DFT results

Crystal  Symmetry  Case  Theory  Volume [Å³ per atom]  measured
C7H10O5  P2_1  at a pressure of 0.5 GPa  PET-MAD-S 1.6+D3(BJ) (machine-learned potential)  8.5  C7H10O5 (P21) at ambient pressure: volume = 8.64 Å³/atom (293 K, diffraction)
HfZr2Se6  P-31c  -  r2SCAN+D3(BJ)  25.4  -
GaPbBi2  Fm-3m  -  HSE12s+SOC  29.5  -
Pb5SnSe3S3  P4/mmm  -  DFT-HSE06  27.6  -